Computed values

Compound, Space group, System, Method, Remark, Result, lab value
LuAu3O6, P3121, "(0001) surface, slab: large", the study of adsorption in HSE06+D4 (starting from r2SCAN's structures), -, energy of adsorption of OH from the D4-corrected HSE06 hybrid functional 2.31 eV, -
Hg1 N4 Ti5 Zn1, P3m1, -, DFT (r2SCAN), -, density ρ 7.25 g/cc; signed distance to the hull of all other phases (positive above) 33 meV atom⁻¹; cohesive energy per atom 5.51 eV atom⁻¹; D(E_F) 0.54 per eV per atom, -
Co1 Mg1 Ni12 Si11, Pmm2, -, DFT (r2SCAN), -, ΔH_f -0.37 eV atom⁻¹, -
Ni3 Sc5, P4/ncc, -, DFT (r2SCAN), -, ΔH_f -0.33 eV atom⁻¹, -
Al3 Au4, I4/mmm, -, DFT (r2SCAN), -, net magnetic moment μ 0.00 Bohr magnetons per atom, -
Ba4 F24 Ga1 K3 Li4 Zn4, R3m, "V_Zn⁰, in the zinc-rich limit", DFT (r2SCAN), -, formation enthalpy 1.52 eV, -
Cu1 K2 O8 V2, Pc, -, r2SCAN+U, -, net magnetic moment μ 0.00 Bohr magnetons per atom, -
thulium monosilicate, P1̄, Cuᵢ, "r2SCAN, against HSE06's band edges", 4f levels left out, donor ionisation energy (E_C − E_D) 1.49 eV; energy of the defect's acceptor level (E_VBM = 0) 4.90 eV; distance of the deepest charge transition level from the closer band edge 1.82 eV, -
Ca2 Cu2 Ga1, Immm, -, DFT (PBEsol), -, mean atomic volume 20.0 Å³ per atom, -
Li5 O30 V12, Amm2, -, DFT (r2SCAN), -, mean atomic volume 12.7 Å³ per atom, -
ordered WSe₁.₅S₀.₅, P6₃/mmc, -, r2SCAN+rVV10, -, ΔH_f -0.69 eV atom⁻¹, -
Ca3Pb4S7, C2/m, -, hybrid DFT (HSE06), -, computed min. direct gap 2.29 eV, -
Th3AsN3, C2/m, -, DFT (r2SCAN), -, density ρ 9.32 g/cc; cohesive energy per atom 6.87 eV atom⁻¹, -
H1 K1 Te1 Zn1, P6₃mc, -, DFT (r2SCAN), -, optical dielectric constant calculated with r2SCAN 4.93, -
Ba4La12Ni16Sn29Sb3, Cmm2, -, DFT (r2SCAN), -, ΔH_f -0.67 eV atom⁻¹, -
lanthanum scandium oxide, R3c, -, hybrid DFT (HSE06), -, mean atomic volume 13.3 Å³ per atom, LaScO3 (Pnma): volume = 13.31 Å³/atom (diffraction)
Fe24 Ni23 Zr1, Fmmm, -, DFT (PBEsol), -, ΔH_f -0.02 eV atom⁻¹, -
ordered Hg₀.₇₅Cd₀.₂₅S, I4̄2m, -, r2SCANh, -, mean atomic volume 25.7 Å³ per atom, -
Ti4GeSi3, P21/m, -, DFT (r2SCAN), -, ΔH_f -0.75 eV atom⁻¹, -
Gd1 Hf6 Nb1 O16, P1, -, DFT (r2SCAN), the magnetic order is undecided, net magnetic moment μ 0.29 Bohr magnetons per atom, -
danburite (CaSi₂B₂O₈), -, (100) facet, DFT (r2SCAN), -, IP 7.25 eV, -
Ba2 Cd1 O6 Se1 (100), Fm3̄m, -, DFT (r2SCAN), -, γ_surf 0.96 J/m2, -
O32 Sc8 Tl1 Y7, Cm, -, DFT (r2SCAN), -, density ρ 5.00 g/cc; signed distance to the hull of all other phases (positive above) 86 meV atom⁻¹; cohesive energy per atom 6.17 eV atom⁻¹, -
Ge1 Mg2 Se3, P3̄m1, Hᵢ, "r2SCAN, against HSE06's band edges", -, donor ionisation energy (E_C − E_D) 0.64 eV; energy of the defect's acceptor level (E_VBM = 0) 0.83 eV; distance of the deepest charge transition level from the closer band edge 0.64 eV; H⁺ interstitial formation energy at the valence band edge 1.33 eV, -
ThMo2O8, P21/c, (012) surface, DFT (r2SCAN), -, γ_surf 0.54 J/m2, -
Be27 Po1 S26, F4̄3m, -, DFT (r2SCAN), -, mean atomic volume 14.8 Å³ per atom, -
chalcopyrite AISe, -, -, r2SCAN+rVV10, -, density ρ 5.73 g/cc; signed distance to the hull of all other phases (positive above) -18 meV atom⁻¹; cohesive energy per atom 3.30 eV atom⁻¹, "density = 5.81 g/cm³ (chalcopyrite, X-ray), cohesive energy = 3.122 eV per atom (heat of atomization)"
Mg10(CN2)9Br2, P-3m1, -, hybrid DFT (HSE06), -, computed band gap 3.41 eV, -
B2 O11 Sn4, P2/c, -, DFT (r2SCAN), -, ΔH_f -2.00 eV atom⁻¹, -
Cs1 Li1 Se4 W1, I4̄, -, r2SCAN+rVV10, -, ΔH_f -0.92 eV atom⁻¹, -
CaHfN2, P63/mmc, -, DFT (r2SCAN), -, density ρ 7.88 g/cc; cohesive energy per atom 6.29 eV atom⁻¹, -
Al1 Y2 Zn16 (011̄1), R3m, -, DFT (r2SCAN), -, γ_surf 1.24 J/m2, -